A 2D form of InGaS2 (in the unit cell of InGaSe2) was studied in DFT (LDA), where its computed band gap equals 1.3 eV.
Within BLYP, TaNbO5 [Pmm2, No. 25] (under uniaxial strain of +0.5% in the [001] direction) is found to have a computed band gap of 1.4 eV.
Within DFT (r2SCAN), Pt6Ge2Si [P-62m, No. 189] is found to have a computed band gap of 0.0 eV.
Within HSEsol, W3MoS4Se4 [P3m1] is found to have a computed band gap of 1.2 eV.
Within MS2, beta-LiAl (at 12 gigapascals) is found to have a computed band gap of 0.0 eV. In experiments on LiAl (NaTl type, Fd-3m) at ambient pressure, the band gap is 0 eV (metallic, no gap).
AlBN2 [Pmm2] was studied in r²SCAN+D3(BJ), where its computed band gap equals 2.9 eV.
Within GLLB-SC, Ga2Al3Sb5 [Cm, No. 8] (-4.5% biaxial strain parallel to (001), zero out-of-plane strain) is found to have a computed band gap of 1.3 eV.
Within DFT (LDA), ZrSSe [P3m1] is found to have a computed band gap of 0.2 eV. When ZrSSe (P-3m1) is measured, the band gap is 1.46 eV (single crystal, n-type, approximate).
Within r²SCAN+rVV10, hexagonal Ta5Si3 [P63/mcm, No. 193] (biaxially strained by -2% in the (0001) plane) is found to have a computed band gap of 0.0 eV. Experimentally, unstrained Ta5Si3 (hexagonal, P63/mcm) has a band gap of 0 eV (metallic, no gap).
Within DFT (PBEsol), Ru2CoNiAl4 [R-3m, No. 166] (under uniaxial strain of +1.2% in the [0001] direction) is found to have a computed band gap of 0.0 eV.
ScInO3 [P63/mmc, No. 194] (biaxially strained by +3% in the (10-10) plane) was studied in WC, where its computed band gap equals 2.2 eV.
Zn5Se4Te [I-4m2, No. 119] (biaxially strained by +2% in the (100) plane) was studied in hybrid DFT (HSE06), where its computed band gap equals 1.7 eV.
Within HSE06@PBE, InAlSb2 [P3m1, No. 156] is found to have a computed band gap of 1.1 eV.
Within DFT (LDA), L12 Fe3Ge is found to have a computed band gap of 0.0 eV.
Within DFT (PBEsol), BaFeO3 [Pm-3m] (on the lattice of SrFeO3) is found to have a computed band gap of 0.0 eV.
Li2BiNbO6 [R3, No. 146] (in the unit cell of Li2TaNbO6) was studied in HSE06@PBE, where its computed band gap equals 3.0 eV.
L1₂-ordered Pt3Ag was studied in rVV10, where its computed band gap equals 0.0 eV.
SnZnSe2 [I4/mcm, No. 140] was studied in RPBE, where its computed band gap equals 0.0 eV.
Mg2ZnO3 [P-3m1, No. 164] (biaxially strained by -2% in the (0001) plane) was studied in GW (G₀W₀@PBE), where its computed band gap equals 5.7 eV.
CaSbO3 [Pm-3m] (on the lattice of SrSbO3) was studied in DFT (r2SCAN), where its computed band gap equals 0.0 eV.
SnGeS2 [Pmn21, No. 31] was studied in hybrid DFT (HSE06), where its computed band gap equals 1.4 eV.
Within HSE06@PBE, beta-Ga2O3 [C2/m, No. 12] is found to have a computed band gap of 4.0 eV. Measurements on Ga2O3 (C2/m) find a band gap of 4.9 eV (bulk).
Within DFT (PBE), MnP-type NiSi (-3% biaxial strain parallel to (001), zero out-of-plane strain) is found to have a computed band gap of 0.0 eV. In the lab, unstrained NiSi (Pnma) shows a band gap of 0 eV (a metal, no gap).
Fe9Ga2Al [I4/mmm, No. 139] was studied in vdW-DF-cx, where its computed band gap equals 0.0 eV.